With r²SCAN, we obtain for the point defect Hᵢ in hexagonal Er₃Ni₇B₂ (space group P6₃/mmc, #194) (remark: 4f moments left out) a H–host binding energy for a single guest atom of 0.02 eV, a change in cell volume induced by one extra hydrogen atom of 3.8 Å3 and a change in total magnetic moment of the cell on adding one H atom of 0.00 μ_B.
Calculations on the (1 1 0) face of monoclinic AcCo₂Si₂ (space group P2₁/c, #14) (no spin) with r²SCAN yield a surface energy γ of 1.33 J/m2.
With r²SCAN, we obtain for monoclinic WReO₆ (space group C2, #5) a density ρ of 5.80 g/cc, an E_hull (compound itself excluded from the hull) of 110 meV atom⁻¹ and a cohesive energy E_c of 6.00 eV/atom.
Calculations on orthorhombic BaAg₂SiTe₄ (space group I222, #23) with HSE yield a calculated electronic band gap of 0.57 eV.
With r²SCAN, we obtain for tetragonal Co₈Si (space group I4/mmm, #139) a largest atomic magnetic moment of 1.86 μ_B, a μ_0M_s of 1.66 T, an unsigned degree of spin polarisation at E_F of 53 % and a min(E_non-FM) − E_FM of 131 meV per magnetic atom.
Calculations on trigonal GaAlSe₃ (space group P31c, #159) with r2SCAN+rVV10 yield a barrier height for layer gliding of 0.40 meV/Å^2.
Calculations on monoclinic Sr₂MnSn₂O₈ (space group C2/m, #12) with r2SCAN+U yield a largest atomic magnetic moment of 2.68 μ_B, a μ_0M_s of 0.00 T and a min(E_non-FM) − E_FM of -5 meV per magnetic atom.
Calculations on orthorhombic LiTlSiO₄ (space group Pnma, #62) with r²SCAN yield a magnetic moment of 0.00 μB/atom.
Calculations on the (0 1 1̄) face of triclinic HgIn₆Te₄ (space group P1̄, #2) with r2SCAN+rVV10 yield a surface energy γ of 0.41 J/m2.
With HSE, we obtain for CuInZrSe3 (space group Cmcm) a calculated electronic band gap of 0.57 eV.
Calculations on the (210) surface of Ti5Os8Sn3 (space group Pm-3m) with r2SCAN+rVV10 (remark: may be polar) yield a surface energy γ of 3.11 J/m2.
With r2SCAN+U, we obtain for rhombohedral KNi₂O₄ (space group R3̄m, #166) a density ρ of 4.19 g/cc.
Experiment gives ZnI2 (P-3m1) a formation enthalpy of -208 kJ/mol, or -0.719 eV/atom (CdI2 type). Calculations on trigonal zinc(II) iodide (ZnI₂) (space group P3̄m1, #164) with r2SCAN+rVV10 yield a formation energy of -0.57 eV/atom.
Calculations on rhombohedral La₂Ir₅Ga₂ (space group R3̄m, #166) with r²SCAN yield a formation energy of -0.76 eV/atom.
Calculations on monoclinic NaLi₅BeTe₄ (space group C2/c, #15) with HSE yield a calculated minimum vertical gap between the valence and conduction bands of 3.02 eV.
With r²SCAN, we obtain for rhombohedral HoPaO₄ (space group R3̄m, #166) a shear modulus G of 98 GPa and a Young's modulus of 253 GPa.
With r2SCAN+rVV10, we obtain for Ca3GeSe2S2 (space group Cm) a bulk modulus of 50 GPa.
Calculations on the (01-12) surface of Bi2(CN2)3 (space group R-3c) with r²SCAN yield an ionization potential (IP) of 5.87 eV.
With r²SCAN, we obtain for monoclinic Ga₁₄RhSiN₁₆ (space group Cm, #8) a magnetic moment of 0.00 μB/atom.
Calculations on cubic beryllium tungstate (BeWO₄) (space group F4̄3m, #216) with HSE yield a calculated minimum vertical gap between the valence and conduction bands of 6.72 eV, a calculated band-gap energy (incl. SOC) of 6.37 eV, a density ρ of 3.60 g/cc and an E_hull (compound itself excluded from the hull) of -6 meV atom⁻¹.
Calculations on tetragonal TiMo₂Au (space group P4₂/mmc, #131) with r²SCAN yield a V/N of 16.0 Å³ per atom.
Calculations on CoNi4Zn4Ge2 (space group Immm) with LDA yield a shear modulus G of 55 GPa and a Young's modulus of 150 GPa.
With rev-vdW-DF2, we obtain for orthorhombic CsZr₄Te₂ (space group Cmcm, #63) a density ρ of 5.09 g/cc, an E_hull (compound itself excluded from the hull) of 102 meV atom⁻¹ and a total DOS at the Fermi energy of 1.28 per eV per atom.
Calculations on triclinic PdV₂O₆ (space group P1̄, #2) with r2SCAN+U yield a shear modulus G of 45 GPa and a Young's modulus of 113 GPa.
In the lab, YTaO4 (P2/c) shows a Young's modulus of 182 GPa (film, nanoindentation). Calculations on M'-YTaO4 (space group P2/c) with r²SCAN yield a shear modulus G of 76.3 GPa and a Young's modulus of 197 GPa.
With r2SCAN+rVV10, we obtain for tetragonal LiTlMg₂Zn₄S₈ (space group P4̄2m, #111) a density ρ of 3.85 g/cc, an E_hull (compound itself excluded from the hull) of 26 meV atom⁻¹ and a cohesive energy E_c of 3.51 eV/atom.
Calculations on orthorhombic Sr₃Ag₂As₃ (space group Immm, #71) with r²SCAN yield a V/N of 27.1 Å³ per atom.
With G0W0@r2SCAN, we obtain for rhombohedral RbSbO₃ (space group R3̄, #148) (start: r²SCAN) a lowest direct r2SCAN+G0W0 bandgap of 5.71 eV and a difference between the direct and fundamental band gaps (G0W0 from r2SCAN) of 0.25 eV.
With r²SCAN, we obtain for tetragonal W₉Tc₁₁Zn₃Si₃₇ (space group P4, #75) a magnetic moment of 0.00 μB/atom.
With GGA-PBEsol, we obtain for Th2PO2 (space group P-3m1) a bulk modulus of 154 GPa.
Calculations on the (0 1 1) face of orthorhombic tin(IV) oxide (SnO₂) (space group Pbcn, #60) with r²SCAN yield a surface energy γ of 1.56 J/m2.
With r2SCAN+U, we obtain for triclinic GeV₂MoO₁₀ (space group P1̄, #2) a magnetic moment of 0.00 μB/atom.